First-principles data

[SevenNet-l3i5 (machine-learned potential)] Ni3Pd (Pmmn), (100) surface, 8.4 Å film: surface energy per unit area = 1.60 J/m^2
[PBE] BrFRb2 (#127): lattice parameter a = 8.108 Å, c lattice constant = 3.937 Å, ρ = 3.462 g/cm³, ⟨dNN⟩ = 2.965 Å, average nearest-neighbor distance around Br (CN = 14) = 3.780 Å
[PBE] S3Se5Sn4 (#8) (remark: doubtful: it includes the strain energy of another functional's geometry): E_form = -0.34 eV/atom
[LDA] cubic AsB (#216): one-third of the trace of the high-frequency dielectric tensor = 9.856, long-wavelength index of refraction (isotropic average) = 3.139, linear birefringence (e-ray index minus o-ray index) = 0.000 [measured: refractive index 3.29 (at 657 nm, Fabry-Perot interference)]